Calculated properties

| crystal | space group | system | observed | method | remark | top zone-centre optical mode [1/cm] |
|---|---|---|---|---|---|---|
| tellurium | R-3 | pressurized to 1 GPa | Te (P3221) at ambient pressure: highest zone-centre phonon 141 cm⁻¹ (Raman at room temperature) | DFT (PBEsol) | without LO-TO splitting | 128 |
| Sr<sub>3</sub>TaVO<sub>8</sub> | R3m | - | - | DFT (PBEsol) | without LO-TO splitting | 915 |